zinc-blende BSb, r2SCAN-optimized structure / QSGW with the vertex / calculated band gap: 1.4 eV
Mg2Si [Fm-3m] / revTPSS (remark: without LO-TO splitting) / top optical phonon: 281 cm⁻¹ [measured: highest zone-centre phonon 267 cm⁻¹ (at 300 K)]
Sr2Co2O5 [Ima2] / HSE06 / energy of formation: -2.1 eV per atom
orthorhombic NdGaO3 / vdW-DF-cx / volume: 12 Å³ per atom [measured: volume 11.44 Å³/atom (diffraction)]
monoclinic Cs2Hg3I8 [Cm, No. 8] / r2SCAN / lattice constant a: 7.513 Å / lattice constant b: 22.354 Å / lattice constant c: 7.915 Å / cell angle β: 109.30 degrees
C15 HfCo2 [Fd-3m] / PBE+D3 / volume: 13 Å³ per atom [measured: volume 13.68 Å³/atom (diffraction)]
orthorhombic Al2W3O12 / r2SCAN+rVV10 / highest phonon at Γ with LO-TO splitting: 1065 cm⁻¹
sanmartinite (ZnWO4), r2SCAN-optimized structure / G₀W₀@r2SCAN, plus r2SCAN's shift by spin-orbit coupling / calculated band gap: 4.6 eV
hcp Zn / r2SCANh / lattice constant a: 2.603 Å / lattice constant c: 4.983 Å [measured: a = 2.66, c = 4.94 Å (hexagonal)]
FeB-type TiSi [Pnma] / OFR2 / energy of formation: -0.8 eV per atom [measured: formation enthalpy -145 kJ/mol (direct reaction calorimetry)]
stannite Cu2ZnSnSe4 / HSE06, corrected for spin-orbit coupling / calculated band gap: 0.6 eV [measured: Cu2ZnSnSe4 (kesterite, I-4): band gap 1.05 eV (300 K, direct)]
cubic YbTe [Fm-3m, No. 225] / optB86b-vdW / energy of formation: -1.6 eV per atom
orthorhombic Na3VB6O13 [P2_12_12_1, No. 19] / LDA / energy of formation: -2.7 eV per atom
V5Ge3 [I4/mcm] / BEEF-vdW / lattice constant a: 9.589 Å / lattice constant c: 4.842 Å [measured: a = 9.55, c = 4.83 Å (W5Si3 type)]
monoclinic In4(P2S6)3 [P2_1/c, No. 14] / r2SCAN+D4 / calculated least direct gap: 2.01 eV
C40 NbSi2 / rev-vdW-DF2 / lattice constant a: 4.806 Å / lattice constant c: 6.607 Å [measured: a = 4.785, c = 6.576 Å (CrSi2 type (C40), X-ray diffraction)]